Calculated properties

NbTiSi4 [C2/m] (-0.75% (001) biaxial strain) was studied in PET-OMat-S (machine-learned potential), where its E(ε) − E(0) equals 1.142 meV per atom and its average in-plane stress (σ_xx + σ_yy)/2 (tensile > 0) equals -1.653 GPa.

Ru2Co3Zn5 [P-6m2] was studied in SevenNet-0 (machine-learned potential), where its arithmetic mean of the Voigt and Reuss shear moduli equals 18.73 GPa, its Young's modulus (Voigt–Reuss–Hill average) equals 53.13 GPa, its elastic modulus C11 equals 189.7 GPa, its elastic modulus C12 equals 147.9 GPa, its elastic modulus C13 equals 66.95 GPa and its elastic modulus C33 equals 116.1 GPa.

Within PBE+U, Mg2VO4 [I41/amd] is found to have a largest atomic spin magnetic moment of 0.990 μ_B.

Within LAK, Sn5MgO6 [P4mm] is found to have a calculated E_g of 0.62 eV.

IrCo [R-3m] was studied in PBEsol, where its DOS near E_F (about ±0.4 eV) equals 1.288 states/eV per atom and its largest atomic spin magnetic moment equals 1.449 μ_B.

Within r²SCAN, Cs2MgMnF6 [R3m] is found to have a largest atomic spin magnetic moment of 4.620 μ_B.

Ag3Cu3Sn2 [Amm2] (ε_[010] = +1%, uniaxial) was studied in PBE, where its calculated E_g equals 0.00 eV.

Within rev-vdW-DF2, NbWS4 [Cm] (lattice fixed to that of NbWSe4) is found to have a mean nearest-neighbour (NN) spacing of 2.455 Å and an average distance from the S site to its 3 nearest neighbors of 2.477 Å.

Within GFN1-xTB (tight binding), AgC6 [P6/mmm] is found to have a volume per atom of 13.3 Å3/atom.

Ga2PAs [P3m1] (+4.5% shear strain between [11-20] and [1-100]) was studied in r²SCAN, where its lowest zone-centre optic mode frequency (negative when imaginary) equals 68.42 cm^-1.

As measured, SnSSe (alloy, P-3m1) has a band gap of 1.59 eV (nanostructure, diffuse reflectance). Within HSE03, SnSSe [P3m1] is found to have a calculated E_g of 1.01 eV.

Within vdW-DF2, Ca6Sb3Br2Cl [P31m] is found to have a volume per atom of 37.4 Å3/atom.